hcp nickel by DFT-PBEsol => density of electronic states g(E) within roughly 0.2 eV on either side of the Fermi level 2.063 states/eV per atom, spin polarisation near the Fermi level -83.13 %, largest local magnetic moment (spin contribution) 0.678 μB; vs experimental value: Ni (Fm-3m): ordered moment 0.62 μB (for Ni, neutron scattering)
rhombohedral antimony(0001) [R-3m], 7.3 Å slab by DFT-PBE => density of electronic states g(E) within roughly 0.2 eV on either side of the Fermi level 0.088 states/eV per atom
WMoSi4(100) [C2/m], 4.0 Å slab by DFT-PBE => density of electronic states g(E) within roughly 0.2 eV on either side of the Fermi level 0.757 states/eV per atom
W3GeSi5(100) [Fmm2], 9.1 Å slab by PW91 => density of electronic states g(E) within roughly 0.2 eV on either side of the Fermi level 0.548 states/eV per atom
thorium dodecaboride (ThB12) [Fm-3m], (001) surface plane, 11.3 Å slab by rVV10 => density of electronic states g(E) within roughly 0.2 eV on either side of the Fermi level 0.288 states/eV per atom
L12 PtNi3 [Pm-3m], (111) surface, 8.4 Å film by WC => density of electronic states g(E) within roughly 0.2 eV on either side of the Fermi level 1.734 states/eV per atom, spin polarisation near the Fermi level -72.49 %, largest local magnetic moment (spin contribution) 0.769 μB
PbGeCSi(11-20) [R3m], 7.6 Å slab by DFT-PBE (remark: doubtful) => density of electronic states g(E) within roughly 0.2 eV on either side of the Fermi level 0.152 states/eV per atom
Pt2Si3 [P63/mmc], (0001) surface, 18.1 Å film by optB88-vdW => density of electronic states g(E) within roughly 0.2 eV on either side of the Fermi level 0.318 states/eV per atom
RuCoAl2(110) [P4/mmm], 10.3 Å slab by DFT-PBEsol => density of electronic states g(E) within roughly 0.2 eV on either side of the Fermi level 0.819 states/eV per atom
Ca2Au2Pb [P4/mbm], (100) surface, 4.0 Å film by DFT-r2SCAN (remark: doubtful) => density of electronic states g(E) within roughly 0.2 eV on either side of the Fermi level 0.503 states/eV per atom
orthorhombic palladium monosilicide(010), 5.2 Å slab by DFT-PBE => density of electronic states g(E) within roughly 0.2 eV on either side of the Fermi level 0.390 states/eV per atom
Ta2WS6 [Cm], sheet, 2 ML by MS2 => density of electronic states g(E) within roughly 0.2 eV on either side of the Fermi level 0.527 states/eV per atom
MnP-type platinum silicide(001), 11.8 Å slab by optB86b-vdW => density of electronic states g(E) within roughly 0.2 eV on either side of the Fermi level 0.278 states/eV per atom
L12 AuCu3 [Pm-3m], (111) surface, 6.4 Å film by DFT-PBEsol => density of electronic states g(E) within roughly 0.2 eV on either side of the Fermi level 0.509 states/eV per atom
RuCuAl4(11-20) [R-3m], 4.1 Å slab by DFT-PBE => density of electronic states g(E) within roughly 0.2 eV on either side of the Fermi level 0.731 states/eV per atom
B20 manganese monosilicide by DFT-r2SCAN => density of electronic states g(E) within roughly 0.2 eV on either side of the Fermi level 0.400 states/eV per atom, spin polarisation near the Fermi level -3.34 %, largest local magnetic moment (spin contribution) 2.144 μB; vs experimental value: ordered moment 0.4 μB (cubic B20, for Mn, 0 K)
Ta3Nb2C5(010) [Immm], 4.4 Å slab by DFT-PBEsol => density of electronic states g(E) within roughly 0.2 eV on either side of the Fermi level 0.328 states/eV per atom
TiMnGa2 [Pmmm] by DFT-PBEsol => density of electronic states g(E) within roughly 0.2 eV on either side of the Fermi level 0.715 states/eV per atom, Fermi velocity averaged over the Fermi surface 3.204 10⁵ m/s, spin polarisation near the Fermi level 14.48 %, largest local magnetic moment (spin contribution) 2.372 μB
Mo2CSi [Pmn2_1] by DFT (LDA) => density of electronic states g(E) within roughly 0.2 eV on either side of the Fermi level 0.587 states/eV per atom
La2Pd4CdPb [P-3m1] by DFT-PBE => density of electronic states g(E) within roughly 0.2 eV on either side of the Fermi level 0.586 states/eV per atom
face-centered cubic actinium(110), 9.8 Å slab by DFT-r2SCAN (remark: doubtful) => density of electronic states g(E) within roughly 0.2 eV on either side of the Fermi level 1.750 states/eV per atom
1T-tantalum disulfide, sheet, 4 ML by LDA (VWN) => density of electronic states g(E) within roughly 0.2 eV on either side of the Fermi level 0.488 states/eV per atom
delta-WN [P-6m2], (11-20) surface, 14.2 Å film by WC => density of electronic states g(E) within roughly 0.2 eV on either side of the Fermi level 0.494 states/eV per atom
CoPtAl2(110) [P4/mmm], 6.4 Å slab by DFT-r2SCAN => density of electronic states g(E) within roughly 0.2 eV on either side of the Fermi level 0.388 states/eV per atom, spin polarisation near the Fermi level -10.61 %, largest local magnetic moment (spin contribution) 1.129 μB